r²SCAN0 run on LiScS2 in P3m1, trigonal, As_S (site 6 of 6), 1 in 18 finished: calculated largest gap near EF = 2.426 eV, calculated E_LUMO − E_HOMO = 2.426 eV, cell spin magnetic moment = 1 μB, max. atomic spin moment ms = 0.354 μB
DFT-PBEsol run on In2S3 in R-3c, (0001) surface, 8.8 Å film finished: ionization energy = 6.8 eV
revPBE run on SnGeSi4 in Imm2, orthorhombic, neutral V_Si (next to 2 Si and 2 Sn), 30-atom cell, from the pure elements (remark: doubtful: it includes the strain energy of another functional's geometry) finished: formation enthalpy = 1.3 eV
WC run on NiAl5 in C2/m, monoclinic, Ge_Al (site 1 of 3), under +4.5% of biaxial strain in the (001) plane ({111} on the underlying cubic axes), 20% Ge finished: density of electronic states g(E) within roughly 0.4 eV on either side of the Fermi level = 0.429 states/eV per atom
MS2 run on In4AlP4As(11-20) slab in R3m, rhombohedral, 8.3 Å film (remark: doubtful: it includes the strain energy of another functional's geometry) finished: specific surface energy = 0.7 J m⁻²
DFT-PBEsol run on Al2B2SbP3 in Fmm2, orthorhombic finished: average bond length from P to its 4 closest atoms = 2.194 Å
AM05 run on In2GaAl2As5(11-20) slab in R3m, rhombohedral, 8.3 Å film (remark: doubtful: it includes the strain energy of another functional's geometry) finished: specific surface energy = 0.6 J m⁻²
DFT-PBE run on MgPbSSe in Cm finished: cell volume per atom = 24 Å^3/atom
DFT-PBEsol run on RhCo4(010) slab in Immm, orthorhombic, 5.2 Å film finished: work function Φ = 4.8 eV
DFT-PBE run on InAlPSb(11-20) slab in P3m1, trigonal, 8.5 Å film finished: ionization energy = 4.9 eV
DFT (LDA) run on NbVO5(010) slab in Cm, monoclinic, 7.5 Å film finished: ionization energy = 7.4 eV
DFT-PBEsol run on ZrTiTe2P, nanosheet finished: work function Φ = 5.0 eV
DFT-PBE run on Zn2HfO4 in Fd-3m, cubic, neutral V_O, 28-atom cell finished: avg. 1NN radial relaxation around the defect (+ outward, − inward) = -0.176 Å, max. displacement of host atoms = 0.560 Å
BLYP run on HfSiO4(010) slab in Cmmm, orthorhombic, 6.5 Å film (remark: doubtful: it includes the strain energy of another functional's geometry) finished: specific surface energy = 0.7 J m⁻²
DFT-HSE06 run on BaMgGe, (100)-oriented film, about 12 Å thick, with In for the outermost Mg finished: calculated bandgap energy = 0.0 eV
revTPSS run on Sc2InY2N5(010) slab in Immm, orthorhombic, 9.3 Å film finished: ionization energy = 3.6 eV
DFT (LDA) run on Al2PAs in Pmn21 (remark: doubtful: it includes the strain energy of another functional's geometry) finished: heat of formation = -0.5 eV per atom
DFT-r2SCAN run on CdHg2Zn2Te5 in Imm2, orthorhombic finished: heat of formation = -0.4 eV per atom
DFT-PBE run on V6GeSi in Pm-3, cubic, neutral Si_Ge, 32-atom cell finished: max. atomic spin moment ms = 0.057 μB
DFT-HSE06 run on Hf3SeS5 in P31m, trigonal finished: calculated bandgap energy = 1.5 eV; vs experiment: Hf3SeS5 (alloy, P-3m1): band gap 1.73 eV (300 K, optical absorption edge)
PET-OMat-S (machine-learned potential) run on orthorhombic Co2P(001) slab, 13.1 Å film finished: specific surface energy = 1.8 J m⁻²
DFT (LDA) run on Ni2GeSi(010) slab in Pmc21, orthorhombic, 5.6 Å film finished: calculated bandgap energy = 0.0 eV
DFT-PBEsol run on Al4SbAs3 in P-43m, cubic finished: CBM effective mass = 0.15 m0
DFT-HSE06 run on Li4Zn4As3P in P-43m, cubic, neutral Li_Zn, 24-atom cell (remark: doubtful) finished: cell spin magnetic moment = 0.250 μB, max. atomic spin moment ms = 0.034 μB